- cinnabar (mercuric sulfide): r2SCAN+rVV10 V/N 23.8 Å³/atom; vs measured: volume 23.55 Å³/atom (diffraction)